HSE06@PBE run on TlAgSe(0 1 0) surface (space group Pnma), 4.7 Å thick finished: calculated smallest direct gap = 1.750 eV
HSEsol run on BiSb3Te6 (space group Pm), two-dimensional crystal, thickness of 2 layers finished: calculated smallest direct gap = 0.662 eV; vs measured: bulk BiSb3Te6 (alloy, R-3m): band gap = 0.17 eV (FTIR absorption edge)